InCd₂LiTe₄ (I4̄2m, tetragonal), In-site Si (Si_In), 1 in 4 by mBEEF (remark: doubtful: the moment doesn't fit the electron count, so bands are partly filled on this k-mesh) -> calculated widest gap near the Fermi level 1.246 eV, calculated gap between filled and empty levels 0.000 eV
SrBaGeO₄ (P2₁/m, monoclinic), Ba-site La (La_Ba), 25% La by HSE06 (remark: doubtful: the cells may differ in a second way, such as a distortion that only some of them made, so their differences needn't come from the stated change) -> calculated widest gap near the Fermi level 5.033 eV
YScIn2N4 (P2/m) by PBEsol -> calculated widest gap near the Fermi level 1.758 eV, calculated gap between filled and empty levels 1.758 eV
Al₂MgO₄ (Cmcm, orthorhombic), Al-site Ni (Ni_Al), 1 in 20 by HSE06 -> calculated widest gap near the Fermi level 2.713 eV, calculated gap between filled and empty levels 2.713 eV, net spin moment of the cell 1 μB, largest spin moment on one atom 0.893 μB
Nb₂TiZnO₈ (P2, monoclinic), neutral O monovacancy (V_O) (site 3 of 4), 24-atom cell by WC -> calculated widest gap near the Fermi level 2.022 eV, calculated gap between filled and empty levels 0.389 eV
Ta₂Zn₃O₈ (C2/c, monoclinic), Zn-site Sb (Sb_Zn) (site 2 of 2), 1 in 6 by DSH (remark: doubtful) -> calculated widest gap near the Fermi level 2.427 eV; vs experiment: undoped Ta2Zn3O8 (C2/c): band gap = 4.5 eV (powder, UV-Vis diffuse reflectance)
Ga₄InBP₆ (P3m1, trigonal), neutral Ga on the In site (Ga_In), 48-atom cell by rev-vdW-DF2 -> calculated widest gap near the Fermi level 0.369 eV, calculated gap between filled and empty levels 0.369 eV
Ag₂SrBaP₂ (P3̄m1, trigonal), neutral Ba self-interstitial (Baᵢ), 24-atom cell by HSE06 -> calculated widest gap near the Fermi level 0.453 eV, calculated gap between filled and empty levels 0.000 eV
monoclinic Ga₂S₃ (Cc, monoclinic), Ga-site Na (Na_Ga) (site 1 of 2), 4.17% Na by HSE06 -> calculated widest gap near the Fermi level 2.273 eV, calculated gap between filled and empty levels 2.273 eV; vs experiment: undoped Ga2S3 (Cc): band gap = 2.8 eV
Ga₄In₂N₅As (P3, trigonal) by r²SCAN+D3(BJ) -> calculated widest gap near the Fermi level 1.177 eV, calculated gap between filled and empty levels 1.177 eV
Mo₂SSe₂Te, sheet by HISS -> calculated widest gap near the Fermi level 1.840 eV, calculated gap between filled and empty levels 1.840 eV
IrLiNa₂Cl₆ (R3, rhombohedral), Na-site Cd (Cd_Na) (site 1 of 2), 1 in 8 by r2SCAN -> calculated widest gap near the Fermi level 1.795 eV, calculated gap between filled and empty levels 0.380 eV
GeSiO4 (Cm), B substituting for Ge, 25% B by HSE06@PBE -> calculated widest gap near the Fermi level 4.652 eV, calculated gap between filled and empty levels 1.859 eV, net spin moment of the cell 1 μB, largest spin moment on one atom 0.260 μB
Sc3Ga3Al2N8 (C2/m), As substituting for N (site 2 of 5), 1 in 24 by r2SCAN -> calculated widest gap near the Fermi level 1.897 eV, calculated gap between filled and empty levels 1.897 eV
Ag6GeSO8 (I41/amd) by HSE06 (remark: doubtful) -> calculated widest gap near the Fermi level 0.802 eV
PbCaSr₂S₄ (P2/m, monoclinic), neutral Pb on the Ca site (Pb_Ca), 32-atom cell by HSE06 -> calculated widest gap near the Fermi level 3.095 eV, calculated gap between filled and empty levels 3.095 eV
Cu₂BaO₂ (I4₁/amd, tetragonal), O-site Se (Se_O), 1 in 12 by r²SCAN0 -> calculated widest gap near the Fermi level 3.480 eV, calculated gap between filled and empty levels 3.480 eV
Ge2Bi2S2Te3 (R3m), Se substituting for S (next to 3 Bi), 1 in 8 by B3PW91 -> calculated widest gap near the Fermi level 1.242 eV, calculated gap between filled and empty levels 1.242 eV
ZnSbI (C2/c, monoclinic), Zn-site Ag (Ag_Zn), 1 in 10 by MS-B86bl -> calculated widest gap near the Fermi level 0.299 eV, calculated gap between filled and empty levels 0.000 eV
BeZnTe2 (P3m1), neutral Te-on-Zn antisite, 36-atom cell by DSH -> calculated widest gap near the Fermi level 1.543 eV, calculated gap between filled and empty levels 1.543 eV
Ta₄Ba₅O₁₅ (P3̄m1, trigonal), Ta-site Re (Re_Ta) (3-fold site), 1 in 4 by PBE0 (remark: doubtful: the run may have ended in a false, metastable or unconverged electronic or spin state) -> calculated widest gap near the Fermi level 2.145 eV, calculated gap between filled and empty levels 0.000 eV; vs experiment: undoped Ta4Ba5O15 (P-3m1): band gap = 4.5 eV (powder, diffuse reflectance)
ZnAl2GeN4 (I-42m), Bi substituting for Ge, 1 in 5 by r2SCAN -> calculated widest gap near the Fermi level 1.449 eV, calculated gap between filled and empty levels 0.277 eV
InAuZr (F4̄3m, cubic) by HSE06 -> calculated widest gap near the Fermi level 0.693 eV, calculated gap between filled and empty levels 0.693 eV
rhombohedral SnCdO₃, Cd-site Ru (Ru_Cd), 1 in 8 by HSE06 -> calculated widest gap near the Fermi level 2.490 eV, calculated gap between filled and empty levels 0.348 eV, net spin moment of the cell 0.000 μB, largest spin moment on one atom 0.000 μB; vs experiment: undoped SnCdO3 (ilmenite, R-3): band gap = 3.07 eV